1. stibnite antimony trisulfide (space group Pnma), In<sub>Sb</sub> (5-fold site), 1/16 substitution: rev-vdW-DF2 theoretical widest DOS gap near the Fermi level E<sub>F</sub> 1.129 eV, theoretical HOMO-LUMO gap 1.129 eV; vs experiment: undoped Sb2S3 (orthorhombic stibnite, Pnma): band gap = 1.7 eV (single crystal, optical absorption)
2. beta-indium monoselenide (space group P6<sub>3</sub>/mmc): r2SCAN+rVV10 a 4.016 Å, c-axis length 17.02 Å; vs experiment: a = 4, c = 16.62 Å (β, exfoliated flakes, X-ray diffraction)
3. cubic Ba₂TiMoO₆ (space group Fm3̄m, no. 225), neutral Ti-site vacancy, 40-atom cell, chemical potentials of the pure elements: hybrid DFT (HSE06) (remark: doubtful: it includes the strain energy of another functional's geometry) defect formation energy 4.09 eV
4. wolframite-type gallium tantalate: SevenNet-0+D3(BJ) (machine-learned potential) polycrystalline shear modulus in the Voigt-Reuss-Hill approximation 79.31 GPa, Hill Young's modulus E<sub>H</sub> 209.4 GPa, Hill-averaged Poisson ratio 0.320, polycrystalline longitudinal elastic wave velocity v<sub>l</sub> 6.088 km s⁻¹, polycrystalline transverse sound velocity 3.130 km s⁻¹, Debye temperature from elastic constants 472.8 K
5. VPt(110) surface (space group P4/mmm), 13.2 Å thin film: BEEF-vdW E<sub>vac</sub> − E<sub>F</sub> 4.90 eV
6. AgIn<sub>2</sub> (space group Fm-3m), V<sub>In</sub>[0], 24-atom supercell, In-rich conditions: DFT-LDA (remark: doubtful: it includes the strain energy of another functional's geometry) defect formation energy 1.37 eV
7. CsTlTe (space group P3m1): PET-MAD-S 1.6 (machine-learned potential) atomic volume 46.0 Å³/atom
8. CaMg<sub>2</sub>Cu<sub>2</sub>(001) surface (space group C2/m), 10.0 Å thin film: hybrid DFT (HSE06) E<sub>vac</sub> − E<sub>F</sub> 3.30 eV
9. La<sub>2</sub>IrPd(110) surface (space group P4/mmm), 7.6 Å thin film: DFT (r2SCAN) γ<sub>surf</sub> 0.89 J m⁻²
10. IrRh<sub>7</sub> (space group Fm-3m), Ni<sub>Ir</sub>, 1/4 substitution: DFT (PBEsol) substitutional energy 0.10 eV
11. CdAg<sub>11</sub>Al<sub>20</sub> (space group I-4m2): hybrid DFT (HSE06) density of states within about 0.4 eV of the Fermi energy 0.323 states/eV per atom
12. SrPd<sub>2</sub>Sb<sub>2</sub>(100) surface (space group P4/nmm), 6.9 Å thin film: DFT (r2SCAN) E<sub>vac</sub> − E<sub>F</sub> 4.00 eV
13. Hf<sub>5</sub>TaFe<sub>4</sub> (space group P4/mmm): DFT (PBEsol) bulk modulus K 178 GPa
14. Zr<sub>4</sub>GeC<sub>2</sub>As(11-20) surface (space group P-6m2), 8.4 Å thin film: DFT (PBEsol) E<sub>vac</sub> − E<sub>F</sub> 3.57 eV
15. SrLaCuSe<sub>3</sub> (space group P2<sub>1</sub>/m): optB88-vdW electron band mass 0.54 m₀
16. Mg2Ta2Ir3 (space group R-3m), neutral Ta-on-Mg antisite, 28-atom cell, from the pure elements: hybrid DFT (HSE06) (remark: doubtful: it includes the strain energy of another functional's geometry) defect formation energy 0.33 eV